Task: estimate the vdW-DF3-opt2 result for FeB-type ZrSi.
Answer: lattice constant a 6.992 Å, lattice constant b 3.785 Å and lattice constant c 5.304 Å
In the lab, it shows a = 6.993, b = 3.784, c = 5.3 Å (powder, Debye-Scherrer XRD, on the paper's own axes).

Task: estimate the r2SCAN+D4 result for Ce15B8N25 (R-3c).
Answer: lattice constant a 14.179 Å and lattice constant c 20.852 Å
In experiments on Ce15B8N25 (R-3c), a = 14.5, c = 21.155 Å (diffraction).

Q: What does r2SCAN+D4 give for Na2Zn3(SeO3)4 (#15)?
A: The lattice constant a is 12.010 Å, the lattice constant b is 6.687 Å, the lattice constant c is 14.489 Å and the cell angle β is 90.44 degrees.

Task: estimate the r2SCAN-L result for AlB2-type UB2.
Answer: lattice constant a 3.091 Å and lattice constant c 4.042 Å
Experimentally, it has a = 3.129, c = 3.989 Å (hexagonal, B-rich).